Benchmark for CH8N3O4PS (C2/c)

Volume. Calculations give 9.46 Å³/atom with r2SCAN+rVV10. Experiment gives 9.82 Å³/atom (293 K, diffraction).